DFT results

[GGA-PBEsol] tetragonal CrP (space group I4/mmm): density = 5.056 g/cc, average nearest-neighbor distance ⟨dNN⟩ = 2.384 Å, cell parameter a = 3.371 Å, c-axis lattice parameter = 4.795 Å, average P-site bond length (6 nearest neighbors) = 2.388 Å [measured: CrP (Pnma): density 5.49 g/cm³ (theoretical density)]
[GGA-PBEsol] monoclinic AlGa3O6 (space group Cm), -2% [010] uniaxial strain: calculated band-gap energy = 2.7 eV [measured: Al0.5Ga1.5O3 (alloy, monoclinic beta, C2/m): band gap 5.15 eV (film, XPS energy loss onset)]